Simulation summary

cubic BaBrI in #216, pressurized to 4 GPa
functional: PBEsol+SOC
calculated minimum direct energy gap: 3.867 eV
expt.: BaBrI (Pnma) at ambient pressure: band gap = 5.58 eV (measured exciton peak)

Pb2TeS in R-3m
functional: optB88-vdW
calculated minimum direct energy gap: 0.684 eV

monoclinic ordered Ge0.75Sn0.25O2 in #10
functional: GW (G0W0@PBE)
calculated minimum direct energy gap: 3.131 eV

KLaZrTiO6 in P2/m, at 3 GPa
functional: r2SCAN meta-GGA
calculated minimum direct energy gap: 2.960 eV